Zr3Ti3C2N4 (Pmm2), +1.2% uniaxial strain along [010] | GGA-PBEsol | near-Fermi-level density of states (DOS, window half-width ≈ 0.4 eV) 0.334 states/eV per atom | strain energy per atom 2.399 meV per atom | σ (uniaxial, tension positive) 5.755 GPa
Ga1 Hg1 Mn2 (P4/mmm) | PBEsol+SOC | near-Fermi-level density of states (DOS, window half-width ≈ 0.2 eV) 0.631 states/eV per atom | maximum local spin moment 2.836 μ_B | largest absolute orbital contribution to an atom's magnetic moment 0.010 μ_B
Fe2 Mn1 Ni5 Pt2 (P4/mmm), +1% uniaxial strain along [100] | GGA-PBEsol | lattice constant c 17.43 Å | crystal density 11.86 g/cm3 | average nearest-neighbour interatomic distance 2.505 Å | shortest Fe–neighbor distance in the first coordination shell 2.470 Å | maximum first-shell Fe–neighbour separation r_max 2.625 Å | average lateral strain -0.305 %
cubic barium stannate, at 2 GPa | GGA-PBEsol (remark: doubtful: two programs disagree under PBEsol) | computed bandgap 0.87 eV; vs measured: BaSnO3 (cubic perovskite, Pm-3m) at ambient pressure: band gap = 2.99 eV (single crystal, 300 K, optical absorption)
In2Se (P-3m1) | LDA (VWN) | computed bandgap 0.00 eV
MgVF6 (P4/mmm), P4/mmm order with 67% unlike pairs | MVS | maximum local spin moment 0.984 μ_B
ordered Ga0.625Al0.375As (R3m), +0.5% uniaxial strain along [11-20] | GGA-PBEsol | volume per atom 22.8 Å3/atom
NbW3S3Se5 (P3m1), +2% biaxial strain in the (0001) plane | rev-vdW-DF2 | near-Fermi-level density of states (DOS, window half-width ≈ 0.4 eV) 0.257 states/eV per atom | strain energy per atom 10.83 meV per atom | ⟨σ_∥⟩ (tension positive) 4.408 GPa